DFT results

As1 F4 Na1 (Cmcm, orthorhombic) / DFT-PBEsol / crystallographic density Dx: 2.496 g/cm^3 / mean nearest-neighbor separation: 1.898 Å / lattice constant a: 7.702 Å / lattice parameter b: 8.205 Å / cell parameter along the c axis: 7.325 Å / mean bond length between the As site and its 4 nearest neighbours: 1.849 Å
VN (P63mc) / DFT (LDA) / mean density of states in a window of roughly ±0.2 eV centred on EF: 0.507 states/eV per atom / mean Fermi speed: 2.185 10⁵ m/s
Ag1 La1 O2 (R3̄m, rhombohedral) / DFT (LDA) / frequency of the lowest Γ-point optical mode (negative values denote imaginary frequencies): 87.22 cm^-1
BiTaC2 (R3m) / MACE-MPA-0+D3(BJ) (machine-learned potential) (remark: doubtful: it relaxed to a cell whose proportions differ from the given one's by over 8%) / E_form: 0.7 eV atom⁻¹
Ti3PtSi4 (Pm), +1.5% biaxial strain in the (001) plane / DFT-PBE / mean density of states in a window of roughly ±0.2 eV centred on EF: 0.645 states/eV per atom / strain energy: 3.730 meV per atom / mean biaxial stress (tension positive): 2.521 GPa
ordered Sn₀.₅Ge₀.₅O₂ (I4̄, tetragonal) / DFT-PBE (remark: without LO-TO splitting) / ω_max(Γ): 818 cm^-1
Mo1 Nb1 W2 (P2/m, monoclinic) / DFT-PBE / frequency of the lowest Γ-point optical mode (negative values denote imaginary frequencies): 143.0 cm^-1
ordered PbS₀.₆Te₀.₄ (R3̄m, rhombohedral), +1.6% biaxial (0001) strain at constant perpendicular cell length / DFT-PBEsol / calculated smallest direct gap: 0.488 eV
cubic BaTiO3 (Pm-3m) / DFT-PBE (remark: doubtful) / direction-averaged hole mass mh (harmonic mean): 1.148 mₑ
Co1 Mn2 Ni1 (P2/m, monoclinic) / DFT-PBEsol / crystallographic density Dx: 9.288 g/cm^3 / mean nearest-neighbor separation: 2.419 Å / lattice constant a: 4.188 Å / lattice parameter b: 2.421 Å / cell parameter along the c axis: 4.249 Å / ∠(a, c) of the conventional cell: 109.3 °
In3AlO6 (R-3), R3 order with 12% unlike pairs / MACE-MPA-0 (machine-learned potential) / E_form: -2.0 eV atom⁻¹
Co1 Cu1 Sn2 Ta2 (P3m1, trigonal) / DFT-PBEsol / E_form: 0.0 eV atom⁻¹
Mg2ZnHgSTe3 (Pmm2), +1% biaxial strain in the (001) plane, other dimensions held / HSE06@PBE / calculated smallest direct gap: 1.384 eV
kalsilite (KAlSiO₄) (P6₃, hexagonal), biaxial ε∥ = -1%, (112̄0) plane / DFT-PBEsol / electron effective mass m*: 0.48 mₑ
zincblende beryllium selenide (F4̄3m, cubic), uniaxial strain ∥ [110]: +2% / DFT-PBEsol / strain energy: 2.707 meV per atom / applied uniaxial stress (σ > 0 for tension): 2.587 GPa
Cs1 La1 S6 Ti2 (P6̄m2, hexagonal), under 4.5 GPa / DFT-PBEsol / V/N: 20 Å^3/atom
ordered Ga₀.₄Al₀.₆Sb (Imm2, orthorhombic), biaxial ε∥ = -2.25%, (100) plane / DFT-PBEsol / electron effective mass m*: 0.15 mₑ
Mo1 S4 V1 (P6̄m2, hexagonal) / HSEsol / max. atomic spin moment ms: 0.970 μB
Al1 In1 P1 Sb1 (P4̄m2, tetragonal) / B3PW91 / calculated band gap: 1.3 eV
Hf2 O8 V1 Zr1 (Cmmm, orthorhombic) / PET-OMat-S (machine-learned potential) / G_Hill: 97.75 GPa / Young's modulus (Voigt–Reuss–Hill average): 253.0 GPa / VRH Poisson's ratio: 0.294 / longitudinal sound velocity vl (polycrystalline): 6.866 km/s / transverse wave speed cT in a polycrystalline solid: 3.707 km/s / Debye temperature from elastic constants: 535.1 K
cesium niobate (Amm2, orthorhombic) / AM05 / calculated smallest direct gap: 4.348 eV
Fe3 La1 Sn2 (P6/mmm, hexagonal), biaxial ε∥ = +0.8%, (0001) plane / DFT-PBE / εzz (z normal to the (0001) plane): -0.377 %
RuCo2NiSi8 (P4/mmm) / RPBE / mean density of states in a window of roughly ±0.4 eV centred on EF: 0.358 states/eV per atom
zincblende zinc sulphide, biaxial ε∥ = -3.6%, (001) plane / PET-OMat-S (machine-learned potential) / strain energy: 15.76 meV per atom / mean biaxial stress (tension positive): -3.556 GPa
Al1 Cl2 Cr1 O2 (Pmm2, orthorhombic), uniaxial strain ∥ [010]: +1.5% / rev-vdW-DF2 / max. atomic spin moment ms: 2.812 μB / strain energy: 2.094 meV per atom / applied uniaxial stress (σ > 0 for tension): 3.019 GPa
Pt1 Re1 Sb1 (F4̄3m, cubic) / DFT (LDA) / mean density of states in a window of roughly ±0.2 eV centred on EF: 1.770 states/eV per atom / mean Fermi speed: 2.359 10⁵ m/s / near-EF spin polarization: -4.62 % / max. atomic spin moment ms: 0.514 μB
S3 Sb1 Tl3 (R3m, rhombohedral), uniaxial strain ∥ [112̄0]: +2.25% / DFT-PBEsol / frequency of the lowest Γ-point optical mode (negative values denote imaginary frequencies): 30.19 cm^-1
diamond (carbon), uniaxial strain ∥ [001]: +1.5% / DFT-PBEsol (remark: without LO-TO splitting) / ω_max(Γ): 1294 cm^-1 [experiment: unstrained C (diamond, Fd-3m): highest zone-centre phonon = 1332 cm⁻¹ (single crystal, T2g, Raman)]
Cu2 Mg1 O4 Zn1 (Pmmm, orthorhombic) / DFT-PBE / mean density of states in a window of roughly ±0.2 eV centred on EF: 0.368 states/eV per atom
indium(I) iodide, two-dimensional crystal / DFT-PBE / EA: 2.6 eV
HfZrMo2O8 (C222) / DFT-PBEsol / E_form: -2.7 eV atom⁻¹
Al5C3N (P63/mmc), -1% uniaxial strain along [0001] / DFT-PBEsol (remark: without LO-TO splitting) / ω_max(Γ): 853 cm^-1 [experiment: unstrained Al5C3N (P63mc): highest zone-centre phonon = 855 cm⁻¹ (powder, Raman backscattering)]